Calculated properties

[GFN1-xTB (tight binding)] 3C-SiC (space group F4̄3m, No. 216), +4.5% (110) biaxial strain: average volume per atom = 12.1 Å³ per atom; vs observed: unstrained SiC (F-43m): volume 10.35 Å³/atom (diffraction)
[DFT (LDA)] Ni3Pb (space group Pm-3m) (remark: doubtful: the average over energy may be far from the value at the Fermi level itself, and can even change the other way): N(E) within ~0.2 eV of EF = 0.676 states/eV per atom, average vF = 1.450 10⁵ m/s
[DFT-PBEsol] half-Heusler MgAgSb, under 3 GPa: N(E) within ~0.2 eV of EF = 0.152 states/eV per atom, average vF = 7.216 10⁵ m/s, Voigt–Reuss–Hill shear modulus = 24.63 GPa, VRH Young's modulus = 67.13 GPa, single-crystal elastic constant C11 = 98.51 GPa, single-crystal elastic constant C12 = 72.90 GPa; vs observed: MgAgSb (I-4c2): Young's modulus 55 GPa (polycrystal, nanostructure, indentation)
[DFT-PBEsol] NiAs-type NiS, -1.6% axial strain in the [11̄00] direction: resistivity ρ at 300 K = 40.5 μΩ·cm
[DFT-PBEsol] L12 AuCu3 (space group Pm-3m): average volume per atom = 12.8 Å³ per atom; vs observed: volume 13.08 Å³/atom (diffraction)
[DFT-PBE] rock-salt LiBr: Voigt–Reuss–Hill shear modulus = 16.13 GPa, VRH Young's modulus = 40.03 GPa, single-crystal elastic constant C11 = 42.25 GPa, single-crystal elastic constant C12 = 17.47 GPa, single-crystal elastic constant C44 = 19.24 GPa, ω_max(Γ) of the simulation cell = 169.2 cm^-1; vs observed: shear modulus 15.06 GPa (rock salt, 295 K, Hill average of single-crystal elastic constants, ultrasonic pulse), Young's modulus 37.67 GPa (NaCl structure, polycrystal, 298 K, Voigt-Reuss-Hill average of single-crystal constants, from single-crystal elastic constants), C11 39.4 GPa (single crystal, 298 K), C12 18.8 GPa (rock salt, single crystal), C44 19.3 GPa (295 K)
[PBEsol on HSE06 bands + SOC] ScAlN₂ (space group P4̄m2, No. 115) (remark: doubtful): out-of-plane hole mobility at 300 K (normal to the strain plane) = 94.00 cm2/V·s
[DFT (LDA)] wurtzite BP, under 1.5 GPa (remark: without LO-TO splitting): ω_max(Γ) = 825 cm^-1; vs observed: BP (zinc blende, F-43m) at ambient pressure: highest zone-centre phonon 794 cm⁻¹ (300 K, Raman scattering)
[DFT-PBEsol] hcp Cd (space group P6₃/mmc, No. 194): D_calc = 8.784 g/cm3, average nearest-neighbour interatomic distance = 2.931 angstrom, a-axis length = 2.931 angstrom, c-axis lattice parameter = 5.714 angstrom, average distance from the Cd site to its 12 nearest neighbors = 3.126 angstrom; vs observed: density 8.64 g/cm³ (hcp, 293 K), a = 2.979, c = 5.617 Å (293 K)
[DFT-PBEsol] 4H-Ag (space group P6₃/mmc, No. 194), -4.5% (0001) biaxial strain: a-axis length = 2.725 angstrom, c-axis lattice parameter = 9.764 angstrom, D_calc = 11.41 g/cm3, average nearest-neighbour interatomic distance = 2.725 angstrom, distance from silver to the closest atom in its first coordination shell = 2.725 angstrom, longest Ag bond length in the first coordination shell = 2.904 angstrom; vs observed: unstrained Ag (P63/mmc): a = 2.886, c = 10 Å (diffraction); unstrained Ag (cubic, Fm-3m): density 10.49 g/cm³
[DFT-r2SCAN] cubic CeO₂, +1% (001) biaxial strain (remark: without LO-TO splitting): ω_max(Γ) = 441 cm^-1; vs observed: unstrained CeO2 (cubic fluorite, Fm-3m): highest zone-centre phonon 464 cm⁻¹ (ceramic, 300 K, Raman scattering)
[PW91] AlB₂As₃ (space group I4̄m2, No. 119): compression modulus = 101 GPa
[PET-OMAD-S (machine-learned potential)] rock-salt HfN: average volume per atom = 11.4 Å³ per atom; vs observed: volume 11.53 Å³/atom (diffraction)
[DFT-PBEsol] V3W (space group Fm-3m): longitudinal wave velocity of the polycrystalline aggregate = 5.457 km/s, polycrystalline shear wave velocity = 2.366 km/s, Debye temperature from elastic constants = 333.2 K
[PET-OMAD-S (machine-learned potential)] AuCu3-type ScIn3 (space group Pm-3m): Voigt–Reuss–Hill shear modulus = 26.52 GPa, VRH Young's modulus = 69.76 GPa, single-crystal elastic constant C11 = 95.53 GPa, single-crystal elastic constant C12 = 46.62 GPa, single-crystal elastic constant C44 = 28.00 GPa, ω_max(Γ) of the simulation cell = 187.0 cm^-1
[PET-OMat-S (machine-learned potential)] TiMoN₂ (space group P6̄m2, No. 187) (remark: without LO-TO splitting): ω_max(Γ) = 623 cm^-1